DFT results

orthorhombic YIrSe3 (Cmcm)
functional: r2SCAN
highest Γ-point phonon frequency without LO–TO splitting: 240 1/cm

rhombohedral Hf6Al7 (R-3m)
functional: PBEsol, Reuss's bound at 300 K
bulk modulus in the Reuss approximation at 300 K calculated with the PBEsol functional: 118.9 GPa

rhombohedral Mg3Rh3Pb (R-3m)
functional: r2SCAN
ρph(300 K) along the best-conducting direction (r2SCAN): 7.94 micro-ohm cm

rhombohedral Bi2In2Te2Se3 (R-3m)
functional: HSE06
computed VBM–CBM gap: 0.2 eV

Li2Mg2In (R-3m)
functional: r2SCAN
integrated solar absorptance A_sol of an optically flat surface: 35 %
negative of the ratio of the real to the imaginary part of the permittivity at 250 nm: 2.84
250 nm reflectivity: 78 %
T_vis (daylight, 10 nm thick film): 11 %

rhombohedral RbPbCl3 (R3c)
functional: r²SCAN+rVV10
remark: without LO-TO splitting
highest-frequency Γ mode without LO–TO splitting: 249 1/cm

trigonal Mg2CdAs2 (P-3m1)
functional: r2SCAN
CBM effective mass: 0.20 m0

LuAu2In (Fm-3m)
functional: r²SCAN, from the optical spectrum
free-carrier plasma energy: 6.81 eV

hexagonal Sr5As3 (P63/mcm)
functional: r²SCAN+rVV10
ΔHf: -1.3 eV/atom

BaAu2Tl3 (P6/mmm)
functional: a learned potential, which relaxed it where DFT didn't
MLIP-relaxed volume: 26.12 A^3/atom
ΔEf (MLIP-only relaxation): -0.235 eV/atom
MLIP E_hull (MLIP-relaxed structure): 110 meV atom⁻¹

triclinic Na2Si4O9 (P-1)
functional: r²SCAN+rVV10
magnetic moment: 0.0 μ_B/atom

ζ-V2O5
functional: r2SCAN
V/N: 12 A^3/atom
expt.: V2O5 (Pmmn): volume = 12.80 Å³/atom (292 K, diffraction)